[r2SCAN+D4] PH₃S in R3m: calculated energy band gap = 3.40 eV
[r²SCAN] IrTeO6 in R-3: calculated energy band gap = 0.00 eV
[HSE06] Y2ScRhSe6 in P21/c: calculated energy band gap = 1.11 eV
[HSE06] CaSb₂O₄ in C2/m: calculated energy band gap = 3.67 eV
[HSE06] Tl4SnS3 in I4/mcm: calculated energy band gap = 0.00 eV
[DD-RSH-CAM with spin-orbit coupling] tetragonal BiOBr: calculated energy band gap = 3.17 eV; vs measured: band gap = 2.8 eV (matlockite (PbFCl type), approximate)
[HSE06] K₂Rb₄Cs₃As₃ in P-3m1: calculated energy band gap = 1.53 eV
[PBE+U] RhFeO₃ in P6₃/mmc: calculated energy band gap = 0.58 eV
[HSE06] MgMnSe2 in I-42d: calculated energy band gap = 3.49 eV
[HSE06] AlLa₂As in Cmcm: calculated energy band gap = 0.00 eV
[HSE06] BiO₂ in C2/c: calculated energy band gap = 1.70 eV; vs measured: optical gap = 2.0 eV (at an unstated temperature)
[HSE06] WK₂Br₆ in I4/m: calculated energy band gap = 1.27 eV
[HSE06] Ti₂Na₂As₂O in I4/mmm: calculated energy band gap = 0.38 eV
[HSE06] HfCu₃LiSe₄ in P-43m: calculated energy band gap = 2.67 eV
[HSE06] IrCu3H6 in R-3m: calculated energy band gap = 2.15 eV
[HSE06] GeSbO3Br in R3m: calculated energy band gap = 4.97 eV
[r²SCAN] Sn₃CdCa₅ in Cmcm: calculated energy band gap = 0.00 eV
[HSE06] HfLu₂O₅ in Cmcm: calculated energy band gap = 5.74 eV
[HSE06] HfLi₂N₂ in Pmma: calculated energy band gap = 2.79 eV
[r2SCAN+rVV10] ZnBa₂P₂ in Ibam: calculated energy band gap = 0.85 eV
[GGA-PBE] ZnSrPH in P4/nmm: calculated energy band gap = 0.82 eV
[HSE06] BeLiPO₄ in I-4: calculated energy band gap = 8.60 eV
[r²SCAN] AlKSi in P4/nmm: calculated energy band gap = 0.00 eV
[r2SCANh] CuPN₂ in R-3m: calculated energy band gap = 1.47 eV
[r2SCAN+rVV10] NaF₂ in P2₁/m: calculated energy band gap = 2.65 eV
[HSE06] MgYNaSe₃ in R3m: calculated energy band gap = 2.91 eV
[HSE06] Ga₂CdSiAs₄ in I-42m: calculated energy band gap = 1.26 eV
[r²SCAN] MgV2H7 in I4/mmm: calculated energy band gap = 0.00 eV
[GGA-PBEsol] Hf₆Sc₂Lu in R3m: calculated energy band gap = 0.00 eV
[r²SCAN] Mo₂Cu₂KCl₉ in P-6: calculated energy band gap = 1.92 eV
[HSE06] IrCaBaH₅ in P4mm: calculated energy band gap = 0.95 eV
[HSE06] Ho₂O₃ in C2/m (remark: 4f levels left out): calculated energy band gap = 5.72 eV; vs measured: Ho2O3 (Ia-3): band gap = 5.42 eV